Q: What does PET-MAD-S 1.6 (machine-learned potential) give for orthorhombic Sn₃SSe₂ (space group Cmcm)?
A: The formation energy is -0.4 eV/atom.

Task: estimate the r²SCAN result for monoclinic Al₇As₃Sb₄ (space group Cm).
Answer: density 4.035 g/cm³, mean distance to the nearest neighbour 2.533 Å, lattice constant a 18.32 Å, lattice constant b 4.218 Å, lattice constant c 10.33 Å and β of the conventional cell 111.8 °

Task: estimate the GGA-PBEsol result for Ge3Si (space group P-4m2).
Answer: formation energy 0.0 eV/atom

In the lab, unstrained BiSI (Pnma) shows a volume of 29.62 Å³/atom (diffraction).
Task: estimate the rev-vdW-DF2 result for demicheleite-(I) (BiSI) (space group Pnma) (-4.5% uniaxial strain along [100]).
Answer: volume 30 Å³/atom

Q: What does HSE06@PBE give for a 2D slab of GeSb₂Se₂Te₂ (+3.6% biaxial strain in its plane) (remark: doubtful: the step to a band edge, which was taken from another method's bands, may not hold here)?
A: The theoretical band gap is 0.6 eV.

Task: estimate the r²SCAN result for InGaNSb (space group Cm) (remark: doubtful: it includes the strain energy of another functional's geometry).
Answer: formation energy 0.0 eV/atom

Q: What does GGA-PBEsol give for orthorhombic MnNiSSe (space group Pmc2₁)?
A: The net magnetic moment is 0.8 μB/atom.

Q: What does PW91 give for SrYCoO4 (space group Cmmm) (Amm2 order with 67% unlike pairs) (remark: doubtful)?
A: The density of states within about 0.4 eV of the Fermi level is 0.354 states/eV per atom, the spin polarisation near the Fermi level is -21.69 % and the largest spin moment on one atom is 0.315 μB.

Task: estimate the rev-vdW-DF2 result for hexagonal WMoSe₂Te₂ (space group P6̄m2).
Answer: formation energy -0.3 eV/atom

Q: What does GGA-PBE give for tetragonal HfSn₃Se₈ (space group I4̄2m) (+1.5% biaxial strain in the (001) plane)?
A: The volume is 27 Å³/atom.

Task: estimate the GGA-PBE result for cubic KMgNdHg (space group F4̄3m).
Answer: theoretical band gap 0.0 eV

Task: estimate the MACE-MPA-0+D3(BJ) (machine-learned potential) result for orthorhombic KLaZr₂O₆ (space group Pmm2).
Answer: bulk modulus 142 GPa

Q: What does PET-OMAD-S (machine-learned potential) give for hexagonal Zr₂Al₃C₄ (space group P6₃/mmc)?
A: The volume is 12 Å³/atom.

Task: estimate the rSCAN result for tetragonal SrHfCu₂Sb₄ (space group P4mm).
Answer: density of states within about 0.2 eV of the Fermi level 0.355 states/eV per atom

Task: estimate the AM05 result for rock-salt lanthanum monosulfide (at 4.5 GPa).
Answer: density of states within about 0.2 eV of the Fermi level 0.522 states/eV per atom and mean Fermi velocity 7.467 10⁵ m/s

Q: What does RPBE give for tetragonal divanadium hydride (space group I4₁/amd)?
A: The density of states within about 0.4 eV of the Fermi level is 0.714 states/eV per atom.

In experiments on unstrained SiO2 (α-quartz, P3121), the band gap is 8.9 eV.
Task: estimate the r2SCANh result for alpha-cristobalite silicon dioxide (+1.5% shear strain between [110] and [001]).
Answer: theoretical band gap 7.1 eV

Q: What does PBE+U give for hexagonal Ca₅Mn₄O₁₂ (space group P6̄2m)?
A: The largest spin moment on one atom is 4.530 μB.

Q: What does r²SCAN give for a sheet of WTe2?
A: The theoretical smallest direct gap is 1.125 eV.

Q: What does GGA-PBE give for Pb2HfZrO6 (space group P4/mmm)?
A: The lowest optical phonon at the zone centre (negative if imaginary) is -117.8 cm⁻¹.

In experiments on unstrained InPS4 (tetragonal, I-4), a = 5.6 Å and the density is 3.177 g/cm³ (calculated from X-ray cell).
Task: estimate the GGA-PBEsol result for tetragonal InPS₄ (space group I4̄) (-3% uniaxial strain along [001]).
Answer: lattice constant a 5.722 Å, lattice constant c 8.688 Å, density 3.200 g/cm³, mean distance to the nearest neighbour 2.128 Å, shortest distance from P to its first shell of neighbours 2.055 Å and longest distance from P to its first shell of neighbours 2.055 Å

Task: estimate the LDA result for orthorhombic BaCaHf₂O₆ (space group Pmm2).
Answer: mean electron effective mass 0.59 m_e

Q: What does GGA-PBEsol give for GaIn5N6 (space group P3m1) (-1.2% uniaxial strain along [0001])?
A: The energy relative to the unstrained cell is 1.379 meV/atom and the uniaxial stress, positive in tension is -2.338 GPa.

Q: What does PET-OMat-S (machine-learned potential) give for Zn8SSe4Te3 (space group P3m1)?
A: The volume is 25 Å³/atom.

Task: estimate the GGA-PBE result for α-tungsten diphosphide (+2% biaxial strain in the (100) plane).
Answer: density of states within about 0.2 eV of the Fermi level 0.273 states/eV per atom

Q: What does PBE+U give for trigonal Ba₂VOsO₆ (space group P3̄m1)?
A: The volume is 14 Å³/atom.

Task: estimate the GGA-PBEsol result for orthorhombic YCr₅Fe₇ (space group Imm2) (+1% biaxial strain in the (001) plane).
Answer: volume 12 Å³/atom

Task: estimate the RPBE result for rutile niobium dioxide.
Answer: density of states within about 0.2 eV of the Fermi level 0.529 states/eV per atom

Q: What does GGA-PBE give for Heusler MnRh₂Sn (space group Fm3̄m)?
A: The density of states within about 0.2 eV of the Fermi level is 0.481 states/eV per atom, the mean Fermi velocity is 4.265 10⁵ m/s, the spin polarisation near the Fermi level is 13.56 %, the shear modulus (Hill average) is 37.40 GPa, the Young's modulus (Hill average) is 104.6 GPa and the elastic constant C11 is 180.4 GPa.

In the lab, unstrained LaAlO3 (amorphous) shows a band gap of 5.6 eV.
Q: What does GW (G₀W₀@PBEsol) give for cubic perovskite lanthanum aluminum oxide (-3% biaxial strain in the (110) plane)?
A: The theoretical band gap is 4.6 eV.

Q: What does GGA-PBEsol give for monoclinic TaNbCN (space group Cm)?
A: The theoretical band gap is 0.0 eV.

Task: estimate the GGA-PBE result for rhombohedral Fe₂Rh₈As₃P₂ (space group R3̄m).
Answer: net magnetic moment 0.2 μB/atom